Computed values

GeN2Zn (No. 160) was studied in PET-MAD-S 1.6 (machine-learned potential), where its V/N equals 11.5 Å³ per atom. In experiments on GeN2Zn (Pna21), the volume is 11.40 Å³/atom (diffraction). Within WC, HfZr2TiO8 (Pmm2) (remark: doubtful: it includes the strain energy of another functional's geometry) is found to have a formation energy of -3.36 eV per atom. Within DFT-PBEsol, ClHNa2 (No. 166) (-2.4% (0001) biaxial strain) is found to have a V/N of 17.7 Å³ per atom. hcp Ca (No. 194) (starting from the Cmcm structure) was studied in PET-OMat-S (machine-learned potential), where its V/N equals 42.4 Å³ per atom. In experiments on Ca (Fm-3m), the volume is 43.34 Å³/atom (diffraction). Within DFT-PBEsol, BaO3Re (No. 186) is found to have a V/N of 15.3 Å³ per atom. GaAl2N2As (P3m1) was studied in DFT-PBE, where its V/N equals 14.6 Å³ per atom. Within HSE06@PBE, LiTe2Y (No. 166) is found to have a calculated band-gap energy of 1.54 eV. SSe6TeTi4 (No. 156) was studied in PBE+D3(BJ), where its formation energy equals -1.10 eV per atom. Within MACE-MPA-0 (machine-learned potential), AlBiKO6Ta (No. 99) (remark: without LO-TO splitting) is found to have a top zone-centre optical mode of 752 cm^-1. Within DFT (LDA), Y2O3 (P21/m) (remark: doubtful: it includes the strain energy of another functional's geometry) is found to have a formation energy of -3.92 eV per atom. Experiment gives Y2O3 (Ia-3) a formation enthalpy of -1906 kJ/mol, or -3.951 eV/atom (298 K). Within DFT-PBE, cubic F3Sc is found to have a lowest optical phonon frequency at Γ (imaginary shown as negative) of 129.6 cm^-1. Within DFT (LDA), MoS4V (No. 187) (external pressure of 1 GPa) is found to have a magnetic moment per atom of 0.00 μB per atom.